Calculated properties

When LaCaN4 (P4/mmm, tetragonal) is calculated with r2SCAN, the V/N is 13.8 Å^3/atom. We ran r2SCAN+rVV10 on Bi3CsSe5 (Pnma, orthorhombic) and found that its V/N is 32.3 Å^3/atom. In the lab, it shows a volume of 32.86 Å³/atom (293 K, diffraction). When InCo6Ti5 (Cmmm, orthorhombic) is calculated with r2SCAN, the ΔH_f is -0.37 eV atom⁻¹. We ran first-order quasi-harmonic phonons in HSE06 (with r2SCAN's k-mesh correction) on SrSi6N8 (Imm2, orthorhombic) and found that its vibrationally corrected HSE06 volume V at T = 300 K is 11.81 Å^3/atom and its fraction of the positive expansion contribution compensated by NTE modes (mode Grüneisen parameter γ_i < 0) at 300 K, calculated with HSE06 is 5 %. In the lab, it shows a volume of 11.64 Å³/atom (diffraction). When SnCdO3 (Pnma, orthorhombic) is calculated with strained cells' levels (r2SCAN, without spin-orbit coupling), the electron DP constant is 7.3 eV. When pyrochlore V2Dy2O7 is calculated with r2SCAN (remark: 4f moments left out), the magnetic moment per atom is 0.18 μB per atom. When SbSiTe3 (R-3) is calculated with r2SCAN+rVV10, the V/N is 32.4 Å^3/atom. When SbAs3Se6 (P-1) (temperature: 300) is calculated with Boltzmann equation in r2SCAN+rVV10, the average lattice thermal conductivity at 300 K (r2SCAN+rVV10) is 1.66 W m⁻¹ K⁻¹, the minimum over directions of the lattice thermal conductivity κ_l at 300 K from r2SCAN Boltzmann transport is 0.67 W m⁻¹ K⁻¹, the r2SCAN Boltzmann-transport lattice thermal conductivity anisotropy (highest/lowest direction) at 300 K is 4.05, the mean ratio of phonon line width to phonon frequency at 300 K (DFT-BTE, r2SCAN) is 1.26 % and the off-diagonal fraction κ_OD/κ_L at 300 K (BTE, r2SCAN) is 5.46 %. When orthorhombic inverse perovskite Ca3GeO (Pnma, orthorhombic) is calculated with r2SCAN, the magnetic moment per atom is 0.00 μB per atom. When In4Sb3P (I-42m, tetragonal) is calculated with HSE06, the magnetic moment per atom is 0.00 μB per atom. When SnSc2Te4 (R-3m, rhombohedral) is calculated with vdW-DF3-opt2, the magnetic moment per atom is 0.00 μB per atom. We ran strained cells' levels (r2SCAN, without spin-orbit coupling) on Al2CaSb2O7 (R32, rhombohedral) and found that its electron DP constant is 2.8 eV.